Calculated properties

TaMoPt4 (Pmmm) (with the lattice vectors of VMoPt4) was studied in r2SCAN, where its density of states within about 0.2 eV of the Fermi level equals 0.520 states/eV per atom. Within HSE06, Ti3Pd4Si4 (Immm) is found to have a volume of 14.8 Å³ per atom. Within r2SCAN, Ir2SnB2 (I4/mmm) is found to have a volume of 13.0 Å³ per atom. hexagonal Mn5Ge3 (+2.4% (0001) biaxial strain, out-of-plane dimension fixed) was studied in PBEsol, where its density of states within about 0.4 eV of the Fermi level equals 0.759 states/eV per atom, its spin polarisation near the Fermi level equals -8.16 %, its largest spin moment on one atom equals 2.950 μB, its energy relative to the unstrained cell equals 16.76 meV/atom and its mean in-plane stress, positive in tension equals 8.535 GPa. Experiment gives Mn5Ge3 (P63/mcm) an ordered moment of 3.32 μB (for Mn, roughly, the larger of two Mn sites, at 5 K, by neutron diffraction, on a powder). Within PBEsol, Sb4S2SeTe3 (Imm2) is found to have a volume of 27.5 Å³ per atom. Mg3Lu4Al (P4/mmm) (-1.2% equibiaxial strain in (001)) was studied in PET-OMat-S (machine-learned potential), where its volume equals 24.7 Å³ per atom. Within r2SCAN, InB3N4 (Amm2) (+1.5% (010) biaxial strain, out-of-plane dimension fixed) is found to have a hole mass (harmonic mean over directions) of 0.581 m_e, an energy relative to the unstrained cell of 8.039 meV/atom and a mean in-plane stress, positive in tension of 8.968 GPa. Within PBEsol, Ag2MnSnS4 (I-4) is found to have a lattice constant a of 5.699 Å, a lattice constant c of 11.09 Å, a density of 4.772 g/cm³ and a mean distance to the nearest neighbour of 2.396 Å. In experiments on Ag2MnSnS4 (agmantinite, orthorhombic, Pmn21), the density is 4.574 g/cm³ (calculated from X-ray cell). Zr2CrMnCo2 (Cmcm) (-1.5% equibiaxial strain in (100)) was studied in PBEsol (remark: doubtful), where its density of states within about 0.4 eV of the Fermi level equals 1.197 states/eV per atom, its spin polarisation near the Fermi level equals -5.18 %, its largest spin moment on one atom equals 1.379 μB, its energy relative to the unstrained cell equals 7.142 meV/atom and its mean in-plane stress, positive in tension equals -5.666 GPa. C2H8BrN (C2/m) was studied in r2SCAN+D3(BJ), where its volume equals 9.9 Å³ per atom. Within AM05, CeNiAl (P-62m) (with the lattice vectors of CeNiCd) (remark: doubtful: the average over energy may be far from the value at the Fermi level itself, and can even change the other way) is found to have a density of states within about 0.2 eV of the Fermi level of 2.605 states/eV per atom. Within r2SCAN, In3Ga3PAs5 (R3) (+1% uniaxial strain parallel to [0001]) is found to have a mean transverse strain of -0.181 %. WPt2S4Te2 (C2/m) was studied in PET-OMat-S (machine-learned potential), where its formation energy equals -0.19 eV per atom. Within HSE06, MgO (Pm-3m) (at 12 GPa) is found to have a volume of 8.4 Å³ per atom. As measured, MgO (Fm-3m) at ambient pressure has a volume of 9.33 Å³/atom (diffraction). MgYAg2 (P4/mmm) was studied in HSE06, where its volume equals 21.5 Å³ per atom. Sn3Mn3Se2Te4 (P3m1) was studied in PBEsol, where its density of states within about 0.4 eV of the Fermi level equals 0.488 states/eV per atom, its spin polarisation near the Fermi level equals -30.58 % and its largest spin moment on one atom equals 4.094 μB. CsHSb2MoO9 (P21/c) (on the lattice of CsHP2MoO9) was studied in r2SCAN, where its mean distance to the nearest neighbour equals 1.783 Å and its mean distance from the Sb site to its 4 nearest neighbours equals 1.931 Å. Within PBEsol, Li2Tl2SiS6 (Cc) is found to have a transverse speed of sound in a polycrystal of 1.869 km/s and an elastic Debye temperature of 220.3 K. Within SevenNet-l3i5 (machine-learned potential), Sc3Cu2Ag3 (P-62m) is found to have a lowest optical phonon at the zone centre (negative if imaginary) of 60.58 cm⁻¹. Au5Al3 (P4/mmm) was studied in PBEsol, where its volume equals 16.2 Å³ per atom. Within vdW-DF-cx, CuMnO2 (P-1) is found to have a magnetic moment of 0.00 μB per atom. AlBNAs (P3m1) (with the lattice vectors of AlBNP) was studied in revTPSS, where its density of states within about 0.4 eV of the Fermi level equals 0.157 states/eV per atom. Na3Mn2BiO6 (C2/m) (P = 15 GPa) was studied in PBEsol+DMFT, where its computed band gap equals 2.16 eV. Within PBEsol, In3Te2S2 (C2/m) (with the lattice vectors of Y3Te2S2) is found to have a density of states within about 0.2 eV of the Fermi level of 0.283 states/eV per atom.